Calculated properties

[r²SCAN] MoZrN in P4/nmm: V/N = 13 Å3/atom
[r²SCAN] beta-Li₂SO₄ in P2₁/c: V/N = 12 Å3/atom; vs experiment: volume = 11.70 Å³/atom (diffraction)
[r²SCAN+U] hexagonal MnRb₂F₆: V/N = 16 Å3/atom; vs experiment: volume = 15.67 Å³/atom (diffraction)
[r²SCAN] ScCaAs in I4/mmm: V/N = 24 Å3/atom
[r²SCAN] Cd2Ge2AsP3 in C2: V/N = 23 Å3/atom
[r²SCAN+U] rhombohedral FeLaO₃: V/N = 12 Å3/atom; vs experiment: FeLaO3 (Pnma): volume = 12.10 Å³/atom (50 K, diffraction)
[r²SCAN] V4Zn in I4/mmm: V/N = 14 Å3/atom
[r²SCAN] MnCaSb₂ in P4/nmm: V/N = 26 Å3/atom
[r²SCAN] ZnYPO in R3̄m: V/N = 16 Å3/atom
[HSE] CoNi₂Cs₂Se₄ in P1̄: V/N = 29 Å3/atom
[r²SCAN+U] CuMg2V2O8 in P21/c: V/N = 11 Å3/atom
[r²SCAN+rVV10] Sc₄Ba₃O₉ in R3̄m: V/N = 14 Å3/atom
[r²SCAN] Gd3ScO6 in Ia-3: V/N = 15 Å3/atom
[r²SCAN+U] Mn₂CuBa₂F₁₄ in C2/c: V/N = 14 Å3/atom
[r²SCAN+rVV10] BaMgF4 in Cmcm: V/N = 14 Å3/atom; vs experiment: BaMgF4 (Cmc21): volume = 14.53 Å³/atom (250 K, diffraction)
[r²SCAN] Mn2GaSi in I4mm: V/N = 13 Å3/atom
[r²SCAN+rVV10] PmTl₃S₃ in P2₁/m: V/N = 30 Å3/atom
[r²SCAN] AlNb₄C₂ in P6₃/mmc: V/N = 14 Å3/atom
[r²SCAN] Pd₅Ba in P6/mmm: V/N = 19 Å3/atom
[r²SCAN] BiAgCa in P6₃mc: V/N = 27 Å3/atom
[r²SCAN] AlZn₂O₂N in Cmc2₁: V/N = 11 Å3/atom
[r²SCAN+U] sarcopside Fe₃P₂O₈: V/N = 12 Å3/atom; vs experiment: volume = 11.48 Å³/atom (10 K, diffraction)
[r²SCAN] delafossite CuGaO2 in R-3m: V/N = 11 Å3/atom; vs experiment: volume = 11.32 Å³/atom (diffraction)
[r²SCAN+rVV10] CuMg2InS4 in Pmn21: V/N = 22 Å3/atom
[r²SCAN] NiSn in P63/mmc: V/N = 17 Å3/atom; vs experiment: volume = 18.18 Å³/atom (diffraction)
[r²SCAN+rVV10] phase Egg (AlSiO₄H): V/N = 8 Å3/atom
[r²SCAN] PbCuY in P6₃mc: V/N = 22 Å3/atom
[r²SCAN+rVV10] ordered Ba₀.₂Sr₀.₈O in C2/m: V/N = 18 Å3/atom
[r²SCAN] rhombohedral SnCdO₃: V/N = 13 Å3/atom
[r²SCAN] Fe2Co2Al7 in R-3m: V/N = 15 Å3/atom
[r²SCAN+rVV10] Y₂Se₃ in Fddd: V/N = 29 Å3/atom
[HSE] AuSrO₂ in C2/m: V/N = 16 Å3/atom